Compound & Symmetry & Case & experimental value & Method & Remark & Result \\
\hline
Al13 As4 Li3 Mg13 S20 Se8 & P-42m & - & - & r2SCAN, under hydrostatic pressure & - & bulk modulus under hydrostatic pressure 51 GPa \\
La8AuTa7O32 & P1 & - & - & r²SCAN & - & bulk elastic modulus 141 GPa \\
B6 O12 W1 & R-3 & - & - & PBEsol & - & cell volume per atom 10.8 A^3/atom \\
Ba1 Na1 O6 Sn1 Ta1 & P4₂/mmc & (0 0 1)-oriented surface & - & r²SCAN & - & surface energy 1.22 J m-2 \\
Cs1 Cu1 Po3 Th1 & Cmcm & (0 1 0)-oriented surface & - & r2SCAN+rVV10 & - & surface energy 0.31 J m-2 \\
Mg2 Sn7 Te10 & R-3m & - & - & r²SCAN & the magnetic order is undecided & maximum magnetic moment on an individual atom 0.06 Bohr magnetons; Js 0.00 T; abs(P(EF)) 14 %; energy change from FM to the most stable non-FM ordering 1 meV per magnetic atom \\
As2 Ba2 Se1 Th1 & P-3m1 & - & - & r2SCAN+rVV10 & - & magnetic moment 0.00 Bohr magnetons per atom \\
Ga1 Ir2 Pt4 Th2 & C2/m & - & - & r²SCAN & - & magnetic moment 0.00 Bohr magnetons per atom \\
ordered In₀.₂Ga₀.₈Sb & Cmc2₁ & (1 0 0)-oriented surface & - & r²SCAN & - & surface energy 0.45 J m-2 \\
O4 Pd1 Sb1 & Cmmm & double counting: following, kelvin: 600 & - & r2SCAN+DMFT at 600 K & - & DMFT magnetic-ion character of the band-edge states (lesser of the two edge values, 0 if there is no gap or a broad band defines it) 0.00 % \\
Cs4PdTe2Cl2 & Cmmm & - & - & r2SCAN+rVV10 & - & rigidity modulus 9 GPa; Young's modulus E 23 GPa \\
Ir1 O6 Os2 & Pnnm & - & - & r²SCAN & - & theoretical density 11.60 g/cc; energy relative to the most stable decomposition products 6 meV atom⁻¹; atomisation energy per atom 5.52 eV per atom; total DOS at the Fermi energy 0.37 per eV per atom \\
Cs2 Hg1 & R-3m & - & - & vdW-DF-cx & - & magnetic moment 0.00 Bohr magnetons per atom \\
ilmenite-type CaPbO3 & R-3 & (10-14) surface & - & r²SCAN & - & surface energy 0.99 J m-2 \\
magnesium telluride & P-3m1 & - & MgTe (F-43m): band gap = 3.6 eV & DD-RSH-CAM with spin-orbit coupling & - & calculated Eg 3.15 eV \\
Hf3NiPt2 & C2/c & - & - & r²SCAN & - & bulk elastic modulus 180 GPa \\
Ti2CuAu2 & I4/mmm & - & - & r²SCAN & - & theoretical density 11.56 g/cc; atomisation energy per atom 4.36 eV per atom; total DOS at the Fermi energy 0.49 per eV per atom \\
NaCd26Se26At & F-43m & - & - & HSEsol & - & formation energy from the elements -0.72 eV per atom \\
Mg5Mn2O8 & Immm & - & - & HSE06 & - & formation energy from the elements -2.48 eV per atom \\
Ru3 Ta2 Zn2 & I4/mmm & - & - & r²SCAN & - & theoretical density 12.72 g/cc; energy relative to the most stable decomposition products 6 meV atom⁻¹; atomisation energy per atom 5.77 eV per atom; total DOS at the Fermi energy 0.12 per eV per atom \\
Al4 Co1 Ga1 Zr1 & P4/mmm & - & - & r²SCAN & - & rigidity modulus 84 GPa; Young's modulus E 205 GPa \\
Be11Al2Si11P24 & P1 & (10-1) surface & - & r²SCAN & may be polar & surface energy 1.34 J m-2 \\
Ga1 O6 Sn1 Ta1 & Pbcn & - & - & HSE06 & - & cell volume per atom 11.0 A^3/atom \\
K2 O9 Os2 & P-1 & - & - & r2SCAN+U & - & calculated Eg 1.67 eV \\